Computed values

Crystal  Space group  Case  experiment  Functional  Result
CaBi₃O₆  R-3  -  -  DFT-r2SCAN  reflectivity difference ΔR between polarisations at λ = 633 nm 6 points; a* minus b* in the CIE L*a*b* colour space -2.7
dicalcium stannide(100)  Pnma  -  -  DFT-r2SCAN  surface energy γ 0.7 J/m^2
ScAu2Al  Fm-3m  -  -  DFT-r2SCAN  shear modulus 23 GPa; Young's modulus of elasticity 66 GPa
HfTa₂C₃  Immm  -  -  DFT-r2SCAN  spectral width of the hyperbolic region 0.00 eV; chroma in the L*a*b* color space 23; perceptual lightness L* 67; red–green coordinate a* 14; CIE 1976 colour parameter b* 18.2; plasma energy (minimum over polarisation directions) 6.22 eV
Mg5ZnO6  C2/m  -  -  a fit to the RPA's screening (on r²SCAN's bands)  screening wave vector 1.47 Å⁻¹
KAlSi₃O₈  P-1  -  formation enthalpy = -3974.6 kJ/mol (microcline, 298.15 K)  DFT-HSE06  formation enthalpy -2.9 eV per atom
ScIn₃S₆  R3  -  -  G0W0 from r²SCAN  onset energy of fast electron-initiated impact ionization (G0W0) 5.04 eV; calculated G0W0 quasiparticle gap used in the ionisation rate calculation 2.46 eV; hole energy at the onset of rapid impact ionization from G₀W₀ 3.6 eV; G0W0 electron lifetime at 15 eV above the CBM 0.54 fs
CaCoIO6  P312  -  -  DFT-r2SCAN  r2SCAN-BTE κl ∥ a at 300 K 18.34 W/m·K; b-axis lattice thermal conductivity at 300 K from the Boltzmann transport equation with r2SCAN 18.34 W/m·K; c-axis phonon thermal conductivity κph at T = 300 K (Boltzmann transport equation, r²SCAN meta-GGA) 6.26 W/m·K; phonon mean free path at 50% cumulative lattice thermal conductivity at 300 K (BTE, r2SCAN) 39.6 nm; mean κ_lat at 300 K with no phonon–isotope scattering (r2SCAN phonon BTE) 14.40 W/m·K; four-phonon scattering rate of heat-carrying phonons normalized to their total rate at 300 K (Boltzmann equation, r2SCAN functional) 3.4 %
H-type lanthanum disilicate  -  -  -  DFT-r2SCAN  formation enthalpy -3.5 eV per atom
MoFe₂ Laves phase  P6₃/mmc  -  -  DFT-r2SCAN  atomic volume 13 Å³ per atom
Li₂ZrTeO₆  R3  -  band gap = 4.06 eV  DD-r²SCANH with spin-orbit coupling  calculated energy gap 6.1 eV
AsTeSe₃  P2₁/m  -  -  r²SCAN+rVV10  plasma energy along the a direction 2.82 eV; Drude plasma frequency for E ∥ b 2.27 eV; plasma frequency along the c axis 0.68 eV; maximum directional plasma frequency ωp,max 2.83 eV
hexagonal zinc telluride  P6₃mc  -  -  DFT-HSE06  net magnetic moment μ 0.0 μB/atom
Mg(SH)I  P6₃mc  -  -  r²SCAN+rVV10  calculated energy gap 3.9 eV
Cu₂HfIn  Fm-3m  -  -  DFT-r2SCAN  formation enthalpy -0.2 eV per atom
In₃AlBi₄(331)  P-43m  -  -  r²SCAN+rVV10  surface energy γ 0.5 J/m^2
AgCuZnSiTe₄  I-4  temperature: 300  -  Boltzmann equation in r²SCAN+rVV10  average lattice thermal conductivity at 300 K (r2SCAN+rVV10) 3.3 W/m·K; smallest principal value of the lattice thermal conductivity tensor at 300 K from the Boltzmann transport equation with r²SCAN 3.09 W/m·K; κL anisotropy (max/min) at 300 K from the r²SCAN phonon BTE 1.10; mean fractional phonon linewidth at T = 300 K from r²SCAN Boltzmann transport calculations 1.80 %; proportion of κL due to wave-like phonon tunnelling at 300 K (Boltzmann equation, r2SCAN) 3.00 %
ZrSnTe4  Cmc21  (010) surface  -  r²SCAN+rVV10  IP 4.7 eV
Zn2InGaO5  P63/mmc  -  -  DFT-r2SCAN  max. principal κL (300 K, BTE, r2SCAN) 27.32 W/m·K
MnNi5  Cmmm  -  -  DFT-r2SCAN  formation enthalpy -0.1 eV per atom
Na₃Ag₃W₂O₆F₆  R-3  -  -  r²SCAN with independent particles and HSE06's gap  reciprocal dispersive power 25.3; polarization anisotropy of the absorption onset 0.03 eV; high-frequency dielectric constant ε∞ in the independent-particle approximation 3.43; maximum theoretical power conversion efficiency (PCE) of a solar absorber layer 500 nm thick 0.0 %; absorption coefficient at 589 nm 0.00 per μm
Heusler ScCo₂Sn  -  -  -  DFT-r2SCAN  chroma in the L*a*b* color space 1; perceptual lightness L* 73.6; red–green coordinate a* -1; CIE 1976 colour parameter b* 1; plasma energy (minimum over polarisation directions) 1.26 eV; ratio of the second-largest to the largest principal plasma energy 1
AlB2-type titanium diboride(11-22)  P6/mmm  -  TiB2 (P6/mmm): work function = 4.19 eV  DFT-r2SCAN  work function Φ 4.3 eV
La₂MgMnO₆  R-3  -  -  r²SCAN+U  highest Γ-point phonon frequency without LO–TO splitting 720 cm^-1; strongest IR peak intensity normalized to the sum of all IR intensities 23 %; integrated intensity of the strongest infrared band 2139 km/mol per formula unit; total IR intensity per unit volume 79.53 km/mol per Å³; frequency of the most intense IR-active mode 377 cm^-1
Sc₂SnO(101)  Pnma  -  -  DFT-r2SCAN  surface energy γ 1.0 J/m^2
Sn₃WO₆(10-10)  P6₃  -  -  r²SCAN+rVV10  IP 5.7 eV
Ti4NiC2  Cmcm  (130) surface, no spin  -  DFT-r2SCAN  surface energy γ 2.1 J/m^2
Y₄CN  Imma  -  -  DFT-r2SCAN  300 K resistivity of 8-nm-wide square nanowires from r2SCAN, corrected for spin-orbit interaction where applicable 75.6 μΩ·cm; Drude relaxation time at 300 K (r2SCAN, with any spin-orbit correction) 13.6 fs; r2SCAN Ziman electron-phonon resistivity at 77 K, SOC-corrected where applicable 6.39 μΩ·cm; bare plasma frequency from the r2SCAN functional, after any correction for spin-orbit effects 2.59 eV; temperature coefficient of resistivity (TCR) due to electron-phonon scattering at 300 K 0.396 % per K; ρ_max/ρ_min over directions (r2SCAN, SOC-corrected where applicable) 1.10
In2GeTe  I-42d  -  -  DFT-r2SCAN  bulk modulus 43 GPa
TiP-type hafnium phosphide  -  -  -  linear response in r²SCAN  electron-phonon mass enhancement parameter λ 0.26
Nb₂Co₃Ga  P6₃/mmc  -  -  r²SCAN, harmonic  upper limit of the r2SCAN phonon spectrum 346 cm^-1; r2SCAN frequency of the softest cell-doubling mode (imaginary shown as negative) 54 cm^-1; edge wavenumber ratio ν_high/ν_low for the first gap in the r2SCAN lattice vibration spectrum (1 in the absence of a gap) 1.04; volumetric heat capacity at 298 K in the harmonic approximation (r2SCAN) 2.799 MJ/(m³·K)
Ba₂GeTe₂S₂  P2₁/m  -  -  r²SCAN+rVV10  ρ 4.97 g/cm3; E_hull (compound itself excluded from the hull) -23 meV atom⁻¹; cohesive energy (E_coh) 4.34 eV per atom